- ZrNiGe (P4/nmm), (001) surface, 12.8 Å film: hybrid DFT (HSE06) theoretical electronic band gap 0.00 eV
- VNi2Ge, (010) film, about 8 Å thick (on the ordered crystal's own axes), with Pd for the outermost Ni: hybrid DFT (HSE06) theoretical electronic band gap 0.00 eV
- Pb4SnSSe4(110) surface (I4/m), thickness t = 13.5 Å: DFT (r2SCAN) theoretical electronic band gap 1.10 eV
- Hf2ZnC, (10-10) film, about 8 Å thick (on the ordered crystal's own axes), with Pb for the outermost Zn: DFT (r2SCAN) theoretical electronic band gap 0.00 eV
- Sr2ZnHgO4 (P2/m): hybrid DFT (HSE06) theoretical electronic band gap 3.89 eV
- SrLa2Sn2(100) surface (P4/mbm), thickness t = 4.5 Å: DFT (LDA) theoretical electronic band gap 0.00 eV
- Rh2In2Sn(100) surface (P4/mbm), thickness t = 10.6 Å: hybrid DFT (HSE06) theoretical electronic band gap 0.00 eV
- BiSb3Se4Te2 (Cm), 2D sheet, 1 monolayer: HSE06@PBE theoretical electronic band gap 1.35 eV
- Sb6Se4Te5 (C2/m), 2D sheet, 2-layer stack: HISS theoretical electronic band gap 0.54 eV
- Cu2SiSeTe2(010) surface (Cmc2_1), thickness t = 10.5 Å: HSEsol theoretical electronic band gap 0.50 eV
- Sr3LiAu2Sn3 (R32): hybrid DFT (HSE06) theoretical electronic band gap 0.00 eV
- CaO2(001) surface (Immm), thickness t = 6.8 Å: hybrid DFT (HSE06) theoretical electronic band gap 3.78 eV
- IrPt8(100) surface (I4/mmm), thickness t = 8.3 Å: vdW-DF-cx theoretical electronic band gap 0.00 eV
- BaZnO2 (Pna21): HSE12 theoretical electronic band gap 4.27 eV
- LaTa2SiGeC (P4mm): hybrid DFT (HSE06) theoretical electronic band gap 0.00 eV
- Cd2Zn3S4Se(100) surface (I-4m2), thickness t = 5.9 Å: hybrid DFT (HSE06) theoretical electronic band gap 2.78 eV
- Cs3RbK2Sb2 (P3m1): hybrid DFT (HSE06) theoretical electronic band gap 0.83 eV
- Sr3Zn3Ga (P-1): hybrid DFT (HSE06) theoretical electronic band gap 0.00 eV
- Heusler NbNi2Ga: WC theoretical electronic band gap 0.00 eV; vs experiment: band gap 0 eV (a metal, no gap)
- LaYAu4 (P4/mmm), (110) surface, 10.6 Å film: hybrid DFT (HSE06) theoretical electronic band gap 0.00 eV
- ZrIr6Al5(010) surface (Cmmm), thickness t = 12.5 Å: DFT (r2SCAN) theoretical electronic band gap 0.00 eV
- Ta2Ni3(110) surface (P4/nmm), thickness t = 6.6 Å: hybrid DFT (HSE06) theoretical electronic band gap 0.00 eV
- Pt4In, (100) film, about 9 Å thick ({310} on the underlying cubic axes), with Ni for the outermost Pt: hybrid DFT (HSE06) theoretical electronic band gap 0.00 eV
- YPd2Si2(100) surface (I4/mmm), thickness t = 10.2 Å: DFT-PBEsol theoretical electronic band gap 0.00 eV; vs experiment: bulk YPd2Si2 (I4/mmm): band gap 0 eV (a metal, no gap)
- Cr4Sn (I4/m): DFT (r2SCAN) theoretical electronic band gap 0.00 eV
- La2Ni3Si2(110) surface (C2/m), thickness t = 10.4 Å: hybrid DFT (HSE06) theoretical electronic band gap 0.00 eV
- AsPTe3 (C2/m): HISS theoretical electronic band gap 0.40 eV
- V2Pd3(110) surface (I4/mmm), thickness t = 3.8 Å: hybrid DFT (HSE06) theoretical electronic band gap 0.00 eV
- La3BiSe2 (P-3m1): hybrid DFT (HSE06) theoretical electronic band gap 0.00 eV
- CsAuH3 (I4/mmm): hybrid DFT (HSE06) theoretical electronic band gap 3.80 eV
- Hf7ZrSi8 (Cm): DFT-PBEsol theoretical electronic band gap 0.00 eV
- Zr2Ni3Sn2 (R3m), (11-20) surface, 6.5 Å film: hybrid DFT (HSE06) theoretical electronic band gap 0.00 eV